DFT results

When Zr<sub>2</sub>PtCu (space group P4/mmm, tetragonal) is calculated with SevenNet-l3i5 (machine-learned potential), the heat of formation is -0.5 eV/atom.
We ran PET-OMAD-S (machine-learned potential) on ordered Zr<sub>0.5</sub>Hf<sub>0.5</sub>C (space group R-3m, rhombohedral) (same cell size and shape as ZrTaC<sub>2</sub>) (remark: without LO-TO splitting) and found that its ω<sub>max</sub>(Γ) is 723 1/cm.
When ZrSi2O6 (space group C2) is calculated with PBEsol, the reciprocal of the direction-averaged inverse hole effective mass is 3.760 m_0.
When CdMg5S6 (space group Cmm2) is calculated with HSE06@PBE, the calculated electronic band gap is 1.2 eV.
When CaCdPI (space group Pmm2, orthorhombic) (P = 1 GPa) is calculated with SevenNet-0 (machine-learned potential), the atomic volume is 36 Å³ per atom.
We ran MACE-MPA-0 (machine-learned potential) on tin monoxide (space group Fm-3m, cubic) (remark: doubtful: it includes the strain energy of another functional's geometry) and found that its heat of formation is -0.9 eV/atom. In experiments on SnO (P4/nmm), the formation enthalpy is -285.8 kJ/mol (298 K).
When ordered Si<sub>0.5</sub>Ge<sub>0.5</sub> (space group P3m1, trigonal) (under uniaxial strain of -0.5% in the [1-100] direction) is calculated with PBE, the lowest zone-center optical phonon frequency (negative if imaginary) is 61.42 1/cm.
We ran HSE06@PBE on zinc-blende gallium arsenide (space group F-43m, cubic) and found that its calculated E<sub>g</sub> (direct) is 1.263 eV. Measurements on GaAs (F-43m) find a band gap of 1.42 eV (zincblende, 297 K, earlier measurement quoted from literature).